Compound & Space group & Theory & Volume [Å³/atom] & experimental value \\
\hline
CdLiO$_{2}$ & R$\bar{3}$m & MACE-MPA-0 (machine-learned potential) & 11.5 & - \\
Zn5S4Te & I-4m2 & PBEsol & 20.8 & - \\
β1-ZnNi & P4/mmm & SevenNet-0 (machine-learned potential) & 12.1 & volume 12.19 Å³/atom (diffraction) \\
V12FeCoNi2 & Fm-3 & AM05 & 12.2 & - \\
MnLi$_{2}$O$_{2}$F & Cc & MACE-MPA-0 (machine-learned potential) & 9.4 & - \\
Ba3AgN & P63/mmc & PBEsol & 32.5 & - \\
Nb & Im$\bar{3}$m & PBE & 18.1 & volume 18.56 Å³/atom (diffraction) \\
InAl2GaO6 & R3 & PW91 & 10.0 & - \\
CoCuAl3 & P3m1 & MACE-MPA-0 (machine-learned potential) & 14.1 & - \\
Bi$_{2}$O$_{2}$Te & I4/mmm & PBE & 20.9 & - \\
AlScN$_{2}$ & P4/mmm & PBE & 10.2 & - \\
SnTiSr$_{2}$O$_{6}$ & Fm$\bar{3}$m & PBE+U & 13.1 & - \\
wurtzite BN & - & PBE & 6.0 & BN (F-43m): volume 5.91 Å³/atom (diffraction) \\
HfSiO$_{4}$ & P2$_{1}$/m & PBEsol & 10.5 & HfSiO4 (I41/amd): volume 10.73 Å³/atom (diffraction) \\
SrSi$_{2}$ & P4$_{1}$32 & MACE-MPA-0+D3(BJ) (machine-learned potential) & 22.4 & volume 23.26 Å³/atom (diffraction) \\
rutile HfO2 & P42/mnm & r²SCAN & 12.6 & HfO2 (P21/c): volume 11.53 Å³/atom (diffraction) \\
Zn$_{3}$Cd$_{2}$MgO$_{6}$ & R3 & PBEsol & 13.1 & - \\
Al$_{4}$Ga$_{4}$Si$_{3}$GeO$_{20}$ & P1 & MACE-MPA-0 (machine-learned potential) & 11.8 & - \\
Sn$_{3}$ZrS$_{8}$ & P2/m & PET-OMat-S+D3(BJ) (machine-learned potential) & 22.5 & - \\
Al$_{3}$Ni$_{2}$Ti & P$\bar{3}$m1 & MEAM (force field) & 14.2 & - \\
AlGa$_{3}$In$_{2}$N$_{6}$ & Pm & GFN1-xTB (tight binding) & 14.2 & - \\
AlGaNAs & P3m1 & PET-MAD-S 1.6 (machine-learned potential) & 16.5 & - \\
TiC2O6 & C222 & SevenNet-l3i5 (machine-learned potential) & 11.4 & - \\
ZnSiN$_{2}$ & R$\bar{3}$m & SevenNet-l3i5 (machine-learned potential) & 8.9 & - \\
Ge$_{2}$Si & Imma & r²SCAN & 21.8 & - \\
WHfTe$_{8}$ & P422 & PET-OMat-S (machine-learned potential) & 30.3 & - \\
NbTaLiNaO$_{6}$ & R3 & MACE-MPA-0 (machine-learned potential) & 11.8 & - \\
CdZnTe$_{2}$ & P$\bar{4}$m2 & PBEsol & 31.1 & - \\
TiClF & P6$_{3}$/mmc & SevenNet-0 (machine-learned potential) & 21.0 & - \\
Hg$_{2}$Cd$_{2}$SeTe$_{3}$ & Cm & PBE & 35.0 & - \\
clausthalite (PbSe) & - & PET-OMat-S (machine-learned potential) & 30.0 & volume 28.67 Å³/atom (298 K, diffraction) \\
GeSi3C4 & P-43m & PET-MAD-S 1.6 (machine-learned potential) & 10.7 & - \\